Computed values

## ordered MoS0.5Te1.5 [Imm2], +0.5% (010) biaxial strain
r²SCAN+rVV10 results
calculated direct gap Eg,dir: 0.676 eV

## BN [P-6m2]
PBE0@PBE results
calculated direct gap Eg,dir: 6.557 eV
lab value: BN (hexagonal (layered), P63/mmc): smallest direct gap 6.42 eV (film, 300 K, photocurrent excitation spectroscopy)

## GeF2 [Pnma], +1.5% biaxial strain in the (010) plane
LDA results
calculated direct gap Eg,dir: 4.234 eV

## rock-salt BaTe
r²SCAN results
calculated direct gap Eg,dir: 2.357 eV

## 2H-SiC, 12 GPa, wurtzite starting geometry
GGA-PBEsol results
calculated direct gap Eg,dir: 3.952 eV
lab value: SiC (3C, F-43m) at ambient pressure: smallest direct gap 6.0 eV (298 K)

## ScGa2PO7 [Cm]
GW (G0W0@PBEsol) results
calculated direct gap Eg,dir: 6.520 eV

## SnGeO4 [P321], at 0.5 GPa
GGA-PBEsol results
calculated direct gap Eg,dir: 2.247 eV

## Al2PAs [P-4m2], +3% shear strain between [001] and [110]
r²SCAN results
calculated direct gap Eg,dir: 1.679 eV

## Cs2PbO3 (cesium lead oxide) [Cmc21], pressure: 2 GPa
PBEsol+D3 results
calculated direct gap Eg,dir: 1.615 eV

## CuPt-ordered Ga0.5Al0.5As [R3m], pressure: 0.5 GPa
PBE0@PBE results
calculated direct gap Eg,dir: 2.284 eV

## delafossite CuAlO2 [R-3m], -2.4% biaxial strain in the (0001) plane
GGA-PBEsol results
calculated direct gap Eg,dir: 2.492 eV

## SiS2 [P42/nmc]
LDA+SOC results
calculated direct gap Eg,dir: 1.675 eV

## InAl4BN6 [P3m1]
HSE06@PBE results
calculated direct gap Eg,dir: 2.620 eV

## diamond cubic Si [Fd-3m]
GGA-PBE results
calculated direct gap Eg,dir: 2.547 eV
lab value: smallest direct gap 3.4 eV (diamond, approximate)

## GeTiCSn [P3m1], on the lattice of GeSiCSn
r²SCAN+rVV10 results
remark: doubtful: the gap is so narrow that the bands may be crossed or inverted
calculated direct gap Eg,dir: 0.273 eV

## TiSiC2 [P3m1]
GW (G0W0@PBEsol) results
calculated direct gap Eg,dir: 1.844 eV

## ordered Mg0.25Zn0.75O [Pmm2], -0.8% [100] uniaxial strain
HSE results
calculated direct gap Eg,dir: 2.821 eV
lab value: Mg0.25Zn0.75O (alloy, wurtzite, P63mc): band gap 3.8 eV (film, 300 K, optical absorption)

## BaAl2SnO6 (barium aluminum tin oxide) [R3], lattice parameters set to PbAl2SnO6 values
GGA-PBE results
calculated direct gap Eg,dir: 1.814 eV

## GaAlN2 [P3m1], +3% uniaxial strain along [0001]
PBE0 results
calculated direct gap Eg,dir: 4.615 eV

## GaN [Fmm2]
HSE06@PBE results
calculated direct gap Eg,dir: 2.871 eV
lab value: GaN (P63mc): band gap 3.39 eV (300 K)

## LuScB2S6 [R-3]
WC results
calculated direct gap Eg,dir: 1.939 eV

## Hf2ZrSnS8 [I-42m]
HSE06@PBE results
calculated direct gap Eg,dir: 2.350 eV

## HfZr4O10 [I4/m], +1.5% biaxial strain in the (100) plane, other dimensions held
HSE results
calculated direct gap Eg,dir: 5.076 eV

## Ga6PN5 [P31m], +1.5% (0001) biaxial strain
HSE06@PBE results
calculated direct gap Eg,dir: 2.333 eV